DFT results

At the PET-OMat-S (machine-learned potential) level, cubic YAg4In (No. 216) (remark: without LO-TO splitting) shows a highest-frequency Γ mode without LO–TO splitting of 231 1/cm.
At the MACE-MPA-0 (machine-learned potential) level, Li2RhGa (F-43m) (on the lattice of Li2AuGa) shows a lowest zone-centre optic mode frequency (negative when imaginary) of 123.7 1/cm.
According to PET-OMat-S (machine-learned potential), 2H-GaSb has an elastic constant C44 of 23.80 GPa, a Poisson's ratio (Voigt–Reuss–Hill average) of 0.240, a HV (empirical estimate) of 4.132 GPa, a polycrystalline P-wave velocity of 3.887 km s⁻¹, a transverse wave speed cT in a polycrystalline solid of 2.274 km s⁻¹ and a θD from elastic constants of 241.5 K. In experiments on GaSb (F-43m), the longitudinal speed of sound is 4.26 km/s (298 K) and the transverse speed of sound is 2.52 km/s. In experiments on GaSb (zincblende, F-43m), the Poisson's ratio is 0.31, the hardness is 450 kgf/mm² and the Debye temperature is 266 K (300 K).
According to MACE-MPA-0+D3(BJ) (machine-learned potential), monoclinic W3MoTeSe7 (No. 6) ((001) biaxial strain, ε∥ = +3%, ε⊥ = 0) has a strain energy of 25.14 meV/atom and an average in-plane stress (tensile positive) of 5.905 GPa.
At the optB88-vdW level, monoclinic TaWS2Te2 (No. 8) (+2% uniaxial strain parallel to [010]) shows an electronic DOS in a window of about ±0.2 eV centered on the Fermi energy of 0.611 states/eV per atom.
At the PBEsol level, rhombohedral SrAl2HfO6 (No. 155) shows a calculated smallest direct gap of 3.565 eV.
According to PBE+D3(BJ), CuPt-ordered InGaSb2 (No. 160) has a lowest zone-centre optic mode frequency (negative when imaginary) of 32.17 1/cm.
According to PBEsol, HfCoSi2 (Pmmm) (on the lattice of HfTiSi2) has a ⟨dNN⟩ of 2.682 angstrom and an average distance from the Co site to its 12 nearest neighbors of 2.811 angstrom.
At the MEAM (force field) level, B2 TiPt (No. 221) shows a V/N of 16.1 Å³/atom. In experiments on it, the volume is 16.26 Å³/atom (diffraction).
According to RPBE, tetragonal MnFePt2 (No. 119) (-1.5% uniaxial strain parallel to [001]) has an electronic DOS in a window of about ±0.2 eV centered on the Fermi energy of 0.654 states/eV per atom, a mean magnitude of the group velocity on the Fermi surface of 3.344 10⁵ m/s, a spin polarization P close to the Fermi level of 51.77 % and a largest atomic spin magnetic moment of 3.542 Bohr magnetons.
At the PBE+D3(BJ) level, monoclinic HfMoS4 (No. 6) (biaxially strained by +2% in the (001) plane) shows a V/N of 19.3 Å³/atom.
At the PBE level, tetragonal PdZrP2 (No. 129) (lattice fixed to that of NiZrP2) shows an electronic DOS in a window of about ±0.2 eV centered on the Fermi energy of 0.484 states/eV per atom.
At the LDA level, cubic AuO2 (No. 225) shows an electronic DOS in a window of about ±0.2 eV centered on the Fermi energy of 0.806 states/eV per atom and a mean magnitude of the group velocity on the Fermi surface of 3.332 10⁵ m/s.
At the PBEsol level, hexagonal KZnAs (No. 194) shows a ΔEf of -0.44 eV/atom.
At the PBE level, rhombohedral Sn3Si5 (No. 160) shows a ΔEf of 0.16 eV/atom.
According to PBEsol, a two-dimensional structure of WS2 (+0.8% in-plane uniaxial strain perpendicular to the shortest lattice vector) has an E_vac − E_CBM of 3.86 eV.
According to MACE-MPA-0 (machine-learned potential), monoclinic In2GaAlSbAs3 (No. 8) has a V/N of 28.1 Å³/atom.
According to vdW-DF, Rh2S3 (R-3c) has a lowest zone-centre optic mode frequency (negative when imaginary) of 141.2 1/cm.
According to PBE, orthorhombic HfZrO4 (No. 59) (+0.5% uniaxial strain parallel to [100]) has a strain energy of 0.157 meV/atom and an axial stress under uniaxial loading (tensile positive) of 1.043 GPa.
According to r2SCAN, rhombohedral InGaN2 (No. 160) (remark: without LO-TO splitting) has a highest-frequency Γ mode without LO–TO splitting of 663 1/cm.
According to PBE+U, K6TiMn2F18 (P-3m1) has a unit-cell edge length a of 10.70 angstrom and a lattice parameter c of 4.903 angstrom.
At the BLYP level, LuB6 (Pm-3m) shows a bulk modulus B of 167 GPa.
According to PBE+D3, tetragonal GeO2 has a calculated bandgap energy of 1.06 eV. As measured, it has an optical gap of 5.35 eV (rutile, direct-allowed transition).
According to MS2, orthorhombic BaPbSn2O6 (No. 25) has a conduction-band effective mass of 0.25 m0.